DFT results

Task: estimate the PBE+D3(BJ) result for 2H-gallium(III) arsenide.
Answer: softest optical mode frequency at q = 0 (negative if unstable) 52.05 cm⁻¹

Task: estimate the PBE result for ordered PbS₀.₅Se₀.₅ (#166) (at 4.5 GPa).
Answer: softest optical mode frequency at q = 0 (negative if unstable) 63.17 cm⁻¹

Q: What does PET-OMAD-S (machine-learned potential) give for YSc2InN4 (R3m)?
A: The softest optical mode frequency at q = 0 (negative if unstable) is 102.3 cm⁻¹.

Task: estimate the PET-OMat-S+D3(BJ) (machine-learned potential) result for lithium gallium nitride (#141).
Answer: softest optical mode frequency at q = 0 (negative if unstable) -128.2 cm⁻¹

Task: estimate the SevenNet-l3i5 (machine-learned potential) result for Nb2S5 (C2/m).
Answer: softest optical mode frequency at q = 0 (negative if unstable) -66.29 cm⁻¹

Task: estimate the PET-OMat-S (machine-learned potential) result for indium(I) oxide (#224).
Answer: softest optical mode frequency at q = 0 (negative if unstable) -85.77 cm⁻¹

Task: estimate the PET-MAD-S 1.6 (machine-learned potential) result for lanthanum boride (LaB₂) (#191) ((11-20) biaxial strain, ε = -1.5%).
Answer: softest optical mode frequency at q = 0 (negative if unstable) 247.7 cm⁻¹

Measurements on BaMgF4 (Cmc21) find a refractive index of 1.4508 (single crystal, at 532 nm, least principal value, 298 K).
Q: What does PBE give for BaMgF4 (P4/mmm)?
A: The softest optical mode frequency at q = 0 (negative if unstable) is -132.7 cm⁻¹, the ε∞ (isotropic average) is 2.343, the long-wavelength refractive index n∞ averaged over polarisation directions is 1.531 and the double refraction (ne − no) is 0.026.

Q: What does SevenNet-0 (machine-learned potential) give for indium gallium aluminum sulfide (In₂GaAlS₆) (#8)?
A: The softest optical mode frequency at q = 0 (negative if unstable) is 39.63 cm⁻¹.

Task: estimate the PBE result for KLuTi2O6 (Amm2).
Answer: softest optical mode frequency at q = 0 (negative if unstable) -75.87 cm⁻¹

Task: estimate the MEAM (force field) result for the Mn-Fe compound MnFe₂ (#164).
Answer: softest optical mode frequency at q = 0 (negative if unstable) 88.58 cm⁻¹

Task: estimate the SevenNet-l3i5 (machine-learned potential) result for ordered CoGe₀.₂₅Si₀.₇₅ (#4).
Answer: softest optical mode frequency at q = 0 (negative if unstable) 109.6 cm⁻¹

Task: estimate the PBE result for a sheet of lead(II) iodide (under an in-plane biaxial strain of +1%).
Answer: softest optical mode frequency at q = 0 (negative if unstable) 50.93 cm⁻¹

Q: What does LDA give for fluorite-type cobalt disilicide (#225)?
A: The softest optical mode frequency at q = 0 (negative if unstable) is 342.2 cm⁻¹.

Q: What does PBE give for caesium oxide (#166) ((0001)-plane biaxial strain: -3%, cell clamped out of plane)?
A: The softest optical mode frequency at q = 0 (negative if unstable) is 47.94 cm⁻¹.

Task: estimate the PBEsol result for pyrochlore lutetium hafnate.
Answer: softest optical mode frequency at q = 0 (negative if unstable) 17.64 cm⁻¹

Task: estimate the SevenNet-0 (machine-learned potential) result for manganese sodium zinc nitride (Mn₆NaZnN₂) (#123).
Answer: softest optical mode frequency at q = 0 (negative if unstable) -39.92 cm⁻¹

Q: What does PET-OMAD-S+D3(BJ) (machine-learned potential) give for tin(IV) sulfide (#72)?
A: The softest optical mode frequency at q = 0 (negative if unstable) is 55.92 cm⁻¹.

Task: estimate the PET-MAD-S 1.6 (machine-learned potential) result for the Au-Pd-In compound Au₂PdIn (#123) ((001) biaxial strain, ε = -2%).
Answer: softest optical mode frequency at q = 0 (negative if unstable) 59.86 cm⁻¹

Q: What does PBEsol give for TaSiC₂ (#156)?
A: The softest optical mode frequency at q = 0 (negative if unstable) is 139.0 cm⁻¹.

Q: What does vdW-DF-cx give for silver sulfide bromide (#146) (lattice fixed to that of Ag₃SI)?
A: The softest optical mode frequency at q = 0 (negative if unstable) is 46.47 cm⁻¹.

In the lab, KTa0.5Nb0.5O3 (alloy) shows a refractive index of 2.275 (film, at 488 nm).
Q: What does PBEsol give for potassium tantalum niobium oxide (K₂TaNbO₆) (#99)?
A: The softest optical mode frequency at q = 0 (negative if unstable) is -63.25 cm⁻¹, the ε∞ (isotropic average) is 5.737 and the long-wavelength refractive index n∞ averaged over polarisation directions is 2.395.

Q: What does SevenNet-l3i5 (machine-learned potential) give for rhombohedral bismuth?
A: The softest optical mode frequency at q = 0 (negative if unstable) is 65.48 cm⁻¹.

Task: estimate the SevenNet-l3i5 (machine-learned potential) result for yttrium bismuth indium oxide (YBiIn₂O₆) (#164).
Answer: softest optical mode frequency at q = 0 (negative if unstable) 42.00 cm⁻¹

Q: What does PBEsol give for NaAgFBr (#160)?
A: The softest optical mode frequency at q = 0 (negative if unstable) is 44.23 cm⁻¹.

Experiment gives Tl2SiF6 (Fm-3m) a refractive index of 1.546 (powder, at 589 nm, grain immersion in white light).
Task: estimate the PBEsol result for thallium(I) hexafluorosilicate (#225).
Answer: softest optical mode frequency at q = 0 (negative if unstable) 42.19 cm⁻¹, ε∞ (isotropic average) 2.665, long-wavelength refractive index n∞ averaged over polarisation directions 1.633 and double refraction (ne − no) 0.000

Task: estimate the MACE-MPA-0 (machine-learned potential) result for Rb2Ca2AsSb (P4mm) (+1% biaxial strain in the (001) plane).
Answer: softest optical mode frequency at q = 0 (negative if unstable) 47.67 cm⁻¹

Q: What does PET-OMat-S (machine-learned potential) give for thorium chromium silicide (ThCr₂Si₂) (#139)?
A: The softest optical mode frequency at q = 0 (negative if unstable) is 144.7 cm⁻¹.

Q: What does PET-MAD-S 1.6 (machine-learned potential) give for yttrium indium gallium nitride (YInGa₂N₄) (#47)?
A: The softest optical mode frequency at q = 0 (negative if unstable) is -230.3 cm⁻¹.

Q: What does PET-OMAD-S (machine-learned potential) give for ZrTiGe2 (Pmmn)?
A: The softest optical mode frequency at q = 0 (negative if unstable) is -53.37 cm⁻¹.

Q: What does PBEsol give for the Sc-V-Mo compound ScVMo₂ (#10) ((010) biaxial strain, ε = -1.5%)?
A: The softest optical mode frequency at q = 0 (negative if unstable) is 130.5 cm⁻¹.

Q: What does PET-MAD-S 1.6 (machine-learned potential) give for Au2CuSn3 (C2/m)?
A: The softest optical mode frequency at q = 0 (negative if unstable) is 34.44 cm⁻¹.